DFT results

At the DFT (PBEsol) level, beta-Si3N4 (space group P63/m) (at 2.5 GPa) (remark: without LO-TO splitting) shows a highest zone-center phonon frequency of 1055 cm-1. In the lab, Si3N4 (P63/m) at ambient pressure shows a highest zone-centre phonon of 1047 cm⁻¹ (Raman). According to MACE-MPA-0 (machine-learned potential), In3GaSb2As2 (space group P3m1) (remark: without LO-TO splitting) has a highest zone-center phonon frequency of 215 cm-1. According to MACE-MPA-0 (machine-learned potential), Al8C3Si3 (space group Cm) (remark: without LO-TO splitting) has a highest zone-center phonon frequency of 678 cm-1. According to Stillinger-Weber (force field), ordered Cd0.5Hg0.5S (space group P-4m2) ([110] axis strained uniaxially by +2%) (remark: without LO-TO splitting) has a highest zone-center phonon frequency of 367 cm-1. At the DFT (PBE) level, Mg3ZrSn2O9 (space group P-3m1) (remark: without LO-TO splitting) shows a highest zone-center phonon frequency of 889 cm-1. At the GFN1-xTB (tight binding) level, ZrTi2VC4 (space group Pmmm) (remark: without LO-TO splitting) shows a highest zone-center phonon frequency of 776 cm-1. According to PET-MAD-S 1.6 (machine-learned potential), Sc2BN3 (space group I4/mmm) (remark: without LO-TO splitting) has a highest zone-center phonon frequency of 1083 cm-1. According to SevenNet-l3i5+D3(BJ) (machine-learned potential), cubic perovskite KMgF3 (space group Pm-3m) (+0.5% equibiaxial strain in (110)) (remark: without LO-TO splitting) has a highest zone-center phonon frequency of 454 cm-1. In the lab, unstrained KMgF3 (Pm-3m) shows a highest zone-centre phonon of 456.7 cm⁻¹ (single crystal, infrared reflectivity at room temperature).